{"formula": "Fe2Mn2Ni5Pt", "sg": "P4mm, #99", "case": "+1% strain along [001], no Poisson relaxation", "xc": "DFT-PBE", "mean distance to the closest neighbouring atom [Å]": 2.543, "shortest bond length from Pt to its first coordination sphere [Å]": 2.655, "longest Pt bond length in the first coordination shell [Å]": 2.677}
{"formula": "Mn3Fe3Sn2", "sg": "P4mm", "xc": "RPBE", "net magnetic moment μ [μ_B/atom]": 1.64}
{"formula": "Mg4O7Zn3", "sg": "Cm, #8", "case": "-1.5% [001] uniaxial strain", "xc": "SevenNet-l3i5 (machine-learned potential)", "strain-induced change in total energy [meV per atom]": 1.680, "applied uniaxial stress (σ > 0 for tension) [GPa]": -3.590}
{"formula": "BaCaHf2O6", "sg": "P4/mmm, #123", "xc": "DFT (r2SCAN)", "remark": "doubtful: it includes the strain energy of another functional's geometry", "formation energy from the elements [eV per atom]": -3.66}
{"formula": "germanium antimonide (GeSb)", "sg": "Fm-3m, #225", "xc": "DFT-PBEsol", "remark": "doubtful", "density of states within about 0.2 eV of the Fermi energy [states/eV per atom]": 0.506}
{"formula": "diamond-cubic germanium", "case": "8 GPa", "xc": "CHGNet 0.3.0 (machine-learned potential)", "average volume per atom [Å^3/atom]": 21.8, "experimental value": "Ge (Fd-3m) at ambient pressure: volume 22.64 Å³/atom (298 K, diffraction)"}
{"formula": "MoO10SiV2", "case": "2D sheet, uniaxially strained in-plane by +0.75%, normal to a shortest lattice vector", "xc": "DFT-PBEsol", "mean distance to the closest neighbouring atom [Å]": 1.668, "thickness excluding van der Waals radii [Å]": 6.005, "shortest bond length from Si to its first coordination sphere [Å]": 1.658, "longest Si bond length in the first coordination shell [Å]": 1.659, "lateral strain ε_lat (in-plane) [%]": 0.095}
{"formula": "bcc aluminium", "xc": "DFT-PBE", "remark": "doubtful", "E − E_hcp [meV per atom]": 71.91}
{"formula": "Al4AsBa2P3", "sg": "P2_1, #4", "case": "-1.5% [100] uniaxial strain", "xc": "r2SCAN+D3(BJ)+SOC", "remark": "doubtful: it includes the strain energy of another functional's geometry", "strain-induced change in total energy [meV per atom]": 0.311}
{"formula": "In2Ni3Pd", "sg": "I4mm, #107", "xc": "SevenNet-0 (machine-learned potential)", "Voigt–Reuss–Hill shear modulus [GPa]": 15.84, "VRH Young's modulus [GPa]": 45.40, "C11 [GPa]": 134.3, "C12 [GPa]": 92.93, "C13 [GPa]": 102.0, "C33 [GPa]": 159.8}
{"formula": "SiSn", "sg": "I-4m2, #119", "xc": "MACE-MPA-0 (machine-learned potential)", "average volume per atom [Å^3/atom]": 21.7}
{"formula": "MgS2Sr", "sg": "P4/mmm, #123", "xc": "DFT (r2SCAN)", "formation energy from the elements [eV per atom]": -1.86}
{"formula": "As2PbRu", "sg": "R3m, #160", "xc": "DFT-PBE", "density of states within about 0.2 eV of the Fermi energy [states/eV per atom]": 0.813, "Fermi-surface average of vF [10⁵ m/s]": 3.853}
{"formula": "Al4PAs3", "sg": "P-43m", "xc": "GFN1-xTB (tight binding)", "average volume per atom [Å^3/atom]": 21.5}
{"formula": "AlInO3", "sg": "C2/m, #12", "xc": "DFT-PBEsol", "average volume per atom [Å^3/atom]": 10.9}
{"formula": "fct iron platinum", "xc": "DFT-PBE", "ωp ∥ c [eV]": 6.006, "product of resistivity and electron mean free path, averaged over directions [10⁻¹⁶ Ω m²]": 7.768, "ρ0λ within the basal plane [10⁻¹⁶ Ω m²]": 6.888, "(ρλ)_c [10⁻¹⁶ Ω m²]": 10.43}
{"formula": "WPtTe4", "sg": "P2/m", "xc": "r2SCAN+rVV10", "average Te-site bond length (3 nearest neighbors) [Å]": 2.716}
{"formula": "Ag2NbO6Ta", "sg": "P4/m, #83", "xc": "MACE-MPA-0 (machine-learned potential)", "formation energy from the elements [eV per atom]": -2.03}
{"formula": "cubic Na3SbSe4", "sg": "I-43m", "case": "+2% biaxial strain in the (001) plane", "xc": "HSE03", "calculated band gap [eV]": 1.65}
{"formula": "fcc indium metal", "xc": "DFT (r2SCAN)", "density of states within about 0.2 eV of the Fermi energy [states/eV per atom]": 0.435, "Fermi-surface average of vF [10⁵ m/s]": 15.12, "Voigt–Reuss–Hill shear modulus [GPa]": 3.64, "VRH Young's modulus [GPa]": 10.62, "E − E_bcc [meV per atom]": -19.03, "VRH Poisson's ratio": 0.460, "experimental value": "In (A6, I4/mmm): shear modulus 3.68 GPa; In (I4/mmm): Young's modulus 10.7 GPa (298 K); In (face-centered tetragonal, I4/mmm): Poisson's ratio 0.46"}
{"formula": "Li2O11V4", "sg": "C2/m, #12", "xc": "PBE+U", "net magnetic moment μ [μ_B/atom]": 0.00}
{"formula": "CdMgO3Zn", "sg": "Cm, #8", "case": "[010], [001] shear strain component = +4.5%", "xc": "PBE+D3", "strain-induced change in total energy [meV per atom]": 4.140, "shearing stress (τ) [GPa]": 2.198}
{"formula": "Mo3S6Se2W", "sg": "Pm, #6", "case": "+0.5% [010] uniaxial strain", "xc": "WC", "calculated band gap [eV]": 0.81}
{"formula": "D022 VPd3", "sg": "I4/mmm", "case": "-1.2% biaxial strain in the (001) plane", "xc": "PET-OMat-S (machine-learned potential)", "average volume per atom [Å^3/atom]": 14.5, "experimental value": "unstrained VPd3 (I4/mmm): volume 14.34 Å³/atom (diffraction)"}